Calculations on triclinic AgSnF6 (silver tin fluoride) (space group P-1) with r2SCAN+rVV10 yield a density of 5.10 g cm⁻³, an energy relative to competing phases of -24 meV/atom and an E_coh per atom of 3.69 eV atom⁻¹.

With r2SCAN+rVV10, we obtain for monoclinic GdWO4Cl (space group C2/m) a net magnetic moment μ of 0.00 μ_B/atom.

With r2SCAN+rVV10, we obtain for TlSe-type InGaSe2 (space group I4/mcm) a compression modulus of 38 GPa.

Calculations on trigonal CsPb2F5 (cesium lead fluoride) (space group P-3m1) with hybrid DFT (HSE06) yield a calculated E_g of 5.08 eV.

With DFT (r2SCAN), we obtain for ScPdGe (space group P-62m) a shear modulus μ of 59.9 GPa and a Young's modulus E of 156 GPa.

Calculations on LaFe2P4 (space group I4/mmm) with PBEsol, harmonic yield a softest optical mode frequency at q = 0 in GGA-PBEsol (negative if unstable) of 86 cm^-1, a PBEsol wavenumber of the highest mode at q = 0 with no LO-TO correction of 515 cm^-1, a PBEsol-calculated frequency of the lowest-lying cell-doubling phonon (negative for an unstable mode) of 48 cm^-1, a most negative imaginary-mode wavenumber calculated with the PBEsol functional (0 if none) of 0 cm^-1, a highest phonon frequency calculated with PBEsol of 515 cm^-1 and an average phonon frequency (PBEsol) of 272 cm^-1.

With HSEsol, we obtain for rhombohedral Ba2AsCl (space group R-3m) a calculated minimum direct band gap of 1.68 eV, a density of 4.50 g cm⁻³ and an energy relative to competing phases of -19 meV/atom.

With DFT-PBE, we obtain for Pt2Si (space group P-62m) an average volume per atom of 14.9 Å³/atom. In experiments on Pt2Si (I4/mmm), the volume is 15.49 Å³/atom (diffraction).

With DFT-PBE, we obtain for triclinic Sc4Hf3O12 (scandium hafnium oxide) (space group P-1) a formation enthalpy of -3.49 eV atom⁻¹.

With DFT (r2SCAN), we obtain for cubic VMoBe4 intermetallic (space group F-43m) a density of 5.06 g cm⁻³, an energy relative to competing phases of -4 meV/atom, an E_coh per atom of 4.54 eV atom⁻¹ and an electronic DOS g(E_F) of 0.65 per eV per atom.

With r2SCAN+rVV10, we obtain for Ag2MnO4Cl (space group P4/nmm) a calculated E_g of 0.13 eV.

With r2SCAN+rVV10, we obtain for Ca2Cr2Ge2C (space group I4/mmm) a net magnetic moment μ of 0.59 μ_B/atom.

Calculations on monoclinic SrCaFe2O5 (strontium calcium iron oxide) (space group C2) with r2SCAN+U yield a formation enthalpy of -2.43 eV atom⁻¹.

With hybrid DFT (HSE06), we obtain for LiY2CuSe4 (space group Pm) a formation enthalpy of -1.67 eV atom⁻¹.

Calculations on monoclinic CsK2As7 (cesium potassium arsenide) (space group P21) with DFT (r2SCAN) yield a calculated minimum direct band gap of 1.90 eV.

With r2SCAN+U+rVV10, we obtain for orthorhombic NaMnGeO4 (space group Pnma) a formation enthalpy of -1.98 eV atom⁻¹.